G0W0@r2SCAN predicts that potassium strontium carbonate fluoride (P-6m2) has a lowest direct r2SCAN+G0W0 bandgap of 7.57 eV and a G₀W₀/r²SCAN gap difference Eg(direct) − Eg(fundamental) of 0.00 eV. In experiments on it, the optical gap is 6.36 eV (single crystal, UV transmission cut-off wavelength).
G0W0@r2SCAN gives barium chlorite (C2/m) a lowest direct r2SCAN+G0W0 bandgap of 6.07 eV and a G₀W₀/r²SCAN gap difference Eg(direct) − Eg(fundamental) of 0.00 eV.
G0W0@r2SCAN gives Cl6Cs2GeZn (R3m) a lowest direct r2SCAN+G0W0 bandgap of 6.67 eV and a G₀W₀/r²SCAN gap difference Eg(direct) − Eg(fundamental) of 0.00 eV.
G0W0@r2SCAN gives AsCs2KO4 (Imm2) a lowest direct r2SCAN+G0W0 bandgap of 5.77 eV and a G₀W₀/r²SCAN gap difference Eg(direct) − Eg(fundamental) of 0.00 eV.
G0W0@r2SCAN predicts that gold monochloride (P42/ncm) (start: r²SCAN) has a lowest direct r2SCAN+G0W0 bandgap of 3.32 eV and a G₀W₀/r²SCAN gap difference Eg(direct) − Eg(fundamental) of 0.00 eV.
G0W0@r2SCAN gives ordered W0.5Mo0.5S2 (P-6m2) a lowest direct r2SCAN+G0W0 bandgap of 1.97 eV and a G₀W₀/r²SCAN gap difference Eg(direct) − Eg(fundamental) of 0.60 eV. When W0.5Mo0.5S2 (alloy, P63/mmc) is measured, the smallest direct gap is 1.86 eV (300 K, A exciton transition energy, exciton binding not added).
G0W0@r2SCAN gives B2Li3O6Y (P21/c) a lowest direct r2SCAN+G0W0 bandgap of 8.17 eV and a G₀W₀/r²SCAN gap difference Eg(direct) − Eg(fundamental) of 0.31 eV.
G0W0@r2SCAN gives B12C2Mg (Imma) a lowest direct r2SCAN+G0W0 bandgap of 3.31 eV and a G₀W₀/r²SCAN gap difference Eg(direct) − Eg(fundamental) of 0.13 eV.
G0W0@r2SCAN gives K2MoO3S (C2/m) (start: r²SCAN) a lowest direct r2SCAN+G0W0 bandgap of 5.47 eV and a G₀W₀/r²SCAN gap difference Eg(direct) − Eg(fundamental) of 0.00 eV.
G0W0@r2SCAN predicts that Zr2HS3Cl3 (Cm) has a lowest direct r2SCAN+G0W0 bandgap of 3.92 eV and a G₀W₀/r²SCAN gap difference Eg(direct) − Eg(fundamental) of 0.09 eV.
G0W0@r2SCAN predicts that Mg3ZnO4 (I4/mmm) (start: r²SCAN) has a lowest direct r2SCAN+G0W0 bandgap of 6.58 eV and a G₀W₀/r²SCAN gap difference Eg(direct) − Eg(fundamental) of 1.23 eV.
G0W0@r2SCAN predicts that defect chalcopyrite cadmium gallium telluride has a lowest direct r2SCAN+G0W0 bandgap of 2.28 eV and a G₀W₀/r²SCAN gap difference Eg(direct) − Eg(fundamental) of 0.00 eV.
G0W0@r2SCAN predicts that InNaTe3Zn (Cc) (start: r²SCAN) has a lowest direct r2SCAN+G0W0 bandgap of 2.38 eV and a G₀W₀/r²SCAN gap difference Eg(direct) − Eg(fundamental) of 0.00 eV.
G0W0@r2SCAN gives Cs2YAcO4 (P3m1) (start: r²SCAN) a lowest direct r2SCAN+G0W0 bandgap of 4.51 eV and a G₀W₀/r²SCAN gap difference Eg(direct) − Eg(fundamental) of 0.00 eV.
G0W0@r2SCAN gives RbSbTe2 (R-3m) (start: r²SCAN) a lowest direct r2SCAN+G0W0 bandgap of 1.72 eV and a G₀W₀/r²SCAN gap difference Eg(direct) − Eg(fundamental) of 0.41 eV.
G0W0@r2SCAN gives Hf3O9Ra2Sr (P21/c) a lowest direct r2SCAN+G0W0 bandgap of 5.82 eV and a G₀W₀/r²SCAN gap difference Eg(direct) − Eg(fundamental) of 0.00 eV.
G0W0@r2SCAN gives HgO3V (C2/m) a lowest direct r2SCAN+G0W0 bandgap of 3.83 eV and a G₀W₀/r²SCAN gap difference Eg(direct) − Eg(fundamental) of 0.42 eV.
G0W0@r2SCAN gives ZrRhP (F-43m) a lowest direct r2SCAN+G0W0 bandgap of 2.09 eV and a G₀W₀/r²SCAN gap difference Eg(direct) − Eg(fundamental) of 0.23 eV.
G0W0@r2SCAN predicts that NaNbO2F2 (Pc) has a lowest direct r2SCAN+G0W0 bandgap of 5.51 eV and a G₀W₀/r²SCAN gap difference Eg(direct) − Eg(fundamental) of 0.03 eV.
G0W0@r2SCAN predicts that Ca2Cl3NNa2 (P-3m1) has a lowest direct r2SCAN+G0W0 bandgap of 4.10 eV and a G₀W₀/r²SCAN gap difference Eg(direct) − Eg(fundamental) of 0.04 eV.
G0W0@r2SCAN predicts that GeMgNa2S4 (Pc) (start: r²SCAN) has a lowest direct r2SCAN+G0W0 bandgap of 4.59 eV and a G₀W₀/r²SCAN gap difference Eg(direct) − Eg(fundamental) of 0.00 eV.
G0W0@r2SCAN gives Se2Te (C2) (start: r²SCAN) a lowest direct r2SCAN+G0W0 bandgap of 0.74 eV and a G₀W₀/r²SCAN gap difference Eg(direct) − Eg(fundamental) of 0.03 eV.
G0W0@r2SCAN predicts that Cd3Se5Sn (P1) (start: r²SCAN) has a lowest direct r2SCAN+G0W0 bandgap of 1.77 eV and a G₀W₀/r²SCAN gap difference Eg(direct) − Eg(fundamental) of 0.00 eV.
G0W0@r2SCAN predicts that ordered Hf0.5Zr0.5O2 (P21) has a lowest direct r2SCAN+G0W0 bandgap of 6.25 eV and a G₀W₀/r²SCAN gap difference Eg(direct) − Eg(fundamental) of 0.16 eV.
G0W0@r2SCAN gives Cd3Cl2O2 (P21/c) (start: r²SCAN) a lowest direct r2SCAN+G0W0 bandgap of 3.19 eV and a G₀W₀/r²SCAN gap difference Eg(direct) − Eg(fundamental) of 0.20 eV.
G0W0@r2SCAN gives MgSnP2 (I-42d) (start: r²SCAN) a lowest direct r2SCAN+G0W0 bandgap of 2.31 eV and a G₀W₀/r²SCAN gap difference Eg(direct) − Eg(fundamental) of 0.00 eV.
G0W0@r2SCAN predicts that Sr6Si2NH (I4/m) (start: r²SCAN) has a lowest direct r2SCAN+G0W0 bandgap of 1.18 eV and a G₀W₀/r²SCAN gap difference Eg(direct) − Eg(fundamental) of 0.00 eV.
G0W0@r2SCAN predicts that cubic barium tin oxide (Pm-3m) has a lowest direct r2SCAN+G0W0 bandgap of 3.43 eV and a G₀W₀/r²SCAN gap difference Eg(direct) − Eg(fundamental) of 0.46 eV. Measurements on it find a smallest direct gap of 3.57 eV (cubic perovskite, single crystal, 300 K, STEM-EELS).
G0W0@r2SCAN predicts that C5Ca3Li4O15 (C2) has a lowest direct r2SCAN+G0W0 bandgap of 8.86 eV and a G₀W₀/r²SCAN gap difference Eg(direct) − Eg(fundamental) of 0.31 eV.
G0W0@r2SCAN gives RhBO3 (R-3c) (start: r²SCAN) a lowest direct r2SCAN+G0W0 bandgap of 2.82 eV and a G₀W₀/r²SCAN gap difference Eg(direct) − Eg(fundamental) of 0.04 eV.
G0W0@r2SCAN predicts that Al2Mg2Se5 (P-3m1) has a lowest direct r2SCAN+G0W0 bandgap of 2.80 eV and a G₀W₀/r²SCAN gap difference Eg(direct) − Eg(fundamental) of 0.00 eV.
G0W0@r2SCAN predicts that GeTe (Pmc21) (start: r²SCAN) has a lowest direct r2SCAN+G0W0 bandgap of 0.76 eV and a G₀W₀/r²SCAN gap difference Eg(direct) − Eg(fundamental) of 0.17 eV.